crystal; symmetry; case; method; remark; result; experimental value
tetragonal pentatantalum trisilicide; -; I4/mcm starting geometry; GGA-PBEsol; -; average volume per atom 15.6 Å³ per atom; volume = 15.76 Å³/atom (diffraction)
ZrPtSe4; P-3m1; +1.6% biaxial strain parallel to (0001); PBE+D3(BJ); -; "lattice constant a 3.789 Å; length of lattice vector c 10.95 Å; volumetric mass density 7.342 g cm⁻³; mean nearest-neighbour distance 2.614 Å; distance from platinum to the closest atom in its first coordination shell 2.528 Å; first-shell Pt bond distance (max.) 2.528 Å"; -
InMnZrF7; Cmcm; -; PBE+U; -; net magnetization 0.50 μB/atom; -
W2PtSi3; Cm; -; TPSS; -; near-Fermi-level density of states (DOS, window half-width ≈ 0.2 eV) 0.457 states/eV per atom; -
MgSiV2O8; Amm2; -; DFT-LDA; doubtful; me* 1.60 m₀; -
PbZnTe2; R-3m; -; DFT-LDA; -; "near-Fermi-level density of states (DOS, window half-width ≈ 0.2 eV) 0.188 states/eV per atom; average Fermi velocity 6.108 10⁵ m/s"; -
copper indium oxide; P3m1; at 4 GPa; PBEsol+U; -; average volume per atom 13.0 Å³ per atom; CuInO2 (R-3m) at ambient pressure: volume = 13.60 Å³/atom (diffraction)
RuCoSn8; I-4c2; -; GGA-PBEsol; -; formation enthalpy -0.11 eV atom⁻¹; -
Na2MnN2; P-3m1; -; r²SCAN; -; "near-Fermi-level density of states (DOS, window half-width ≈ 0.2 eV) 0.256 states/eV per atom; spin polarization near the Fermi level 32.10 %; largest atomic spin magnetic moment 2.717 μB"; -
Ba2Ag2PBi; P-6m2; -; PBE+D3; -; bulk modulus K 39 GPa; -
HfZrGe2O8; Pmmm; -; optB88-vdW; -; calculated bandgap energy 0.94 eV; -
Pd2BiSb; P-6m2; -; LAK; -; average volume per atom 23.6 Å³ per atom; -
ordered Cd0.2Zn0.8S0.2Se0.8; R3m; -; GGA-PBE; -; "lattice constant a 4.071 Å; length of lattice vector c 50.27 Å; volumetric mass density 4.985 g cm⁻³; mean nearest-neighbour distance 2.465 Å; distance from sulfur to the closest atom in its first coordination shell 2.357 Å; first-shell S bond distance (max.) 2.448 Å"; -
tungsten trisulfide; Pm-3m; -; PET-MAD-S 1.6 (machine-learned potential); -; average volume per atom 25.3 Å³ per atom; -
MgCuO2; I41/amd; -; MACE-MPA-0 (machine-learned potential); -; average volume per atom 10.0 Å³ per atom; -
ordered Si0.5Ge0.5; P63/mmc; -; TPSS; doubtful: it includes the strain energy of another functional's geometry; formation enthalpy 0.35 eV atom⁻¹; -